First-principles data

| crystal | space group | system | experiment | theory | remark | computed energy band gap [eV] |
|---|---|---|---|---|---|---|
| half-Heusler ScPtSb | - | - | - | HSE06 hybrid DFT | - | 0.9 |
| CdZnSiO4 | Pmma | - | - | GGA-PBEsol | - | 1.0 |
| In2GeSiO7 | Cm | +2.4% biaxial strain in the (010) plane, other dimensions held | - | PBE0@PBE | - | 4.3 |
| TaSi3C4 | P3m1 | - | - | DFT-LDA | - | 0.0 |
| PtMoSe4 | P-3m1 | - | - | GFN1-xTB (tight binding) | doubtful: it relaxed to a cell whose proportions differ from the given one's by over 8% | 0.0 |
| TeCl2 | P42/mnm | - | - | rev-vdW-DF2 | - | 0.7 |
| MgCdHg8Se10 | P3m1 | - | - | GGA-PBEsol | - | 0.0 |
| MgBeSe2 | P63mc | - | - | PBEsol+D3(BJ) | - | 2.8 |
| Nb2TiCrN4 | P2/m | on the lattice of Hf2TiCrN4 | - | HSEsol | - | 0.0 |
| GeSi4C5 | P3m1 | - | - | RPBE | - | 1.4 |
| Ir3Al | Pm-3m | - | - | GGA-PBEsol | - | 0.0 |
| chalcopyrite AgAlTe2 | - | - | band gap 2.35 eV (chalcopyrite) | PW91 | - | 1.0 |
| Mn2SeTe | P2/m | uniaxial strain ∥ [001]: +3% | Mn2SeTe (alloy, P63mc): band gap 2.7 eV (film, UV-visible optical transmission) | HSE06 hybrid DFT | - | 1.1 |
| MgZn2O3 | P3m1 | +1.5% isotropic strain within the (10-10) plane | MgZn2O3 (alloy, P63mc): band gap 3.99 eV (film, optical transmission) | DFT-LDA | - | 1.4 |
| Pb2Sn2S3Se | Pm | - | - | HSE06 hybrid DFT | doubtful: the step to a band edge, which was taken from another method's bands, may not hold here | 0.0 |
| Hf3TiO8 | P-4m2 | lattice fixed to that of Hf3ZrO8 | - | GGA-PBE | - | 2.2 |
| SnSi3Ge4 | P-4m2 | uniaxial strain ∥ [001]: +0.8% | - | HSE06@PBE | - | 0.8 |
| RbPb2AsBr2 | P-6m2 | - | - | r2SCAN meta-GGA | - | 0.4 |
| α-Li3Sb | - | - | band gap 1.0 eV (hexagonal, n-type photocathode) | HSE06@PBE | - | 1.0 |
| zinc-blende InP | F-43m | -3% uniaxial strain along [110], other dimensions held | unstrained InP (zincblende, F-43m): band gap 1.34 eV (300 K, direct) | GLLB-SC | - | 1.2 |
| ScLi2 | I4/mmm | - | - | WC | - | 0.0 |
| brookite TiO2 | - | uniaxial strain ∥ [001]: -3% | unstrained TiO2 (brookite, Pbca): band gap 3.0 eV | GFN1-xTB (tight binding) | - | 2.1 |
| BaSrTi2O6 | P4/mmm | uniaxial strain ∥ [001]: +0.5% | Ba0.5Sr0.5TiO3 (alloy, Pm-3m): optical gap 3.96 eV (film) | PBE0 | - | 4.0 |
| CrTiMoN3 | P3m1 | - | - | GGA-PBE | doubtful | 0.0 |
| tetragonal HfO2 | - | - | HfO2 (phase not stated): band gap 5.8 eV (approximate) | r2SCAN meta-GGA | - | 5.2 |
| Sn4S3Se5 | Cm | Cm atomic arrangement with 46% mixed pairs | - | PBE+D3(BJ) | - | 0.6 |
| ScVSiGe | Pmc21 | -2.4% isotropic strain within the (100) plane | - | SCAN | - | 0.0 |
| HfSiC2 | P3m1 | +0.75% shear strain between [1-100] and [0001] | - | rSCAN | - | 1.4 |
| V3Se4S2 | - | freestanding sheet, lattice fixed to that of Sn3Se4S2 | - | GGA-PBEsol | - | 0.0 |
| MgCdSn2O6 | R3 | uniaxial strain ∥ [0001]: +3% | - | HSE06@PBE | - | 3.3 |
| AlBNAs | P3m1 | lattice fixed to that of AlBNP | - | rev-vdW-DF2 | - | 0.0 |
| AlNbO4 | Pnc2 | -0.75% isotropic strain within the (100) plane | - | HSE03 | - | 4.4 |